compound	symmetry	case	observed	theory	remark	result
monoclinic Hf3ZrGe4 (hafnium zirconium germanide)	Cm, #8	-	-	r2SCAN	-	mean Zr–neighbor distance (7 nearest neighbors) 2.814 Å; mean Hf–neighbor distance (7 nearest neighbors) 2.812 Å
trigonal SnCd2SSe2	P3m1, #156	-	-	LDA	-	volume 22.3 A^3/atom
ZrTi2O	Imma	-	-	MS0	doubtful: the cells may differ in a second way, such as a distortion that only some of them made, so their differences needn't come from the stated change	formation energy from the elements -1.51 eV atom⁻¹
triclinic Ba2LaRuO6 (barium lanthanum ruthenium oxide)	P-1, #2	+0.5% biaxial strain in the (100) plane	unstrained Ba2LaRuO6 (P-1): volume = 15.59 Å³/atom (diffraction)	PBEsol	not the ground state	volume 15.4 A^3/atom
orthorhombic TaNbRu3 intermetallic	Cmcm, #63	-	-	MS-PBEl	-	average DOS within approximately ±0.2 eV of the Fermi level 0.621 states/eV per atom
zinc-blende InSb	F-43m	at 1 GPa	InSb (F-43m) at ambient pressure: thermal conductivity = 0.18 W/(cm K) (300 K)	r2SCAN	-	mean phonon thermal conductivity κ_ph at a temperature of 300 K 16.92 W m⁻¹ K⁻¹; mean phonon thermal conductivity κ_ph at 300 K, excluding phonon-isotope scattering 17.05 W m⁻¹ K⁻¹
ZrS2	R-3m	at 2 GPa	-	HSE06+D3(BJ)	-	volume 21.0 A^3/atom
trigonal ZnS (zinc sulfide)	P3m1, #156	-	ZnS (wurtzite, P63mc): density = 4.087 g/cm³ (298 K, artificial, 0.15% Fe total impurity)	r2SCAN	-	unit-cell edge length a 3.808 Å; c 24.94 Å; density ρ 4.133 g cm⁻³; ⟨d_NN⟩ 2.333 Å; minimum first-shell distance around Zn 2.332 Å; largest Zn–ligand distance in the first coordination shell 2.338 Å
tetragonal LaAg2Al2 intermetallic	I4/mmm, #139	+3% uniaxial strain along [110], other dimensions held	-	PBEsol	without LO-TO splitting	highest-frequency Γ mode without LO–TO splitting 328 cm⁻¹
SrMg2F6	P-31m	-	-	G0W0+BSE	-	binding energy of the lowest Q = 0 exciton 1.772 eV; E_X (lowest bright state) 10.26 eV; refractive index n at 589 nm with electron-hole interaction 1.397
monoclinic Y2AsPSe8	C2, #5	-	-	r²SCAN+D3(BJ)	-	formation energy from the elements -0.87 eV atom⁻¹
MgMn3Se3Te	P3m1	-	-	LDA	not the ground state	average DOS within approximately ±0.2 eV of the Fermi level 0.529 states/eV per atom; spin polarization near the Fermi level -80.91 %; maximum site-projected spin moment 4.189 μB